Computed values

[DFT-PBEsol] orthorhombic perovskite KMnF3 (Pnma) (remark: not the ground state): largest spin moment on one atom = 4.349 μB; vs experiment: ordered moment 4.8 μB (for Mn, 10 K, neutron powder diffraction)
[DFT-PBEsol] FeCoPtNi (R3m) (remark: without LO-TO splitting): highest zone-center phonon = 275 cm⁻¹
[MACE-MPA-0 (machine-learned potential)] Pd3Cu (P63/mmc): lowest optical phonon at the zone centre (negative if imaginary) = 55.63 cm⁻¹
[PET-MAD-S 1.6 (machine-learned potential)] Rb3K2CuSb2 (R-3m), Ra_Rb defect (next to 3 Cu, 4 K, 4 Rb and 3 Sb), 1/12 substitution: substitution energy = 0.14 eV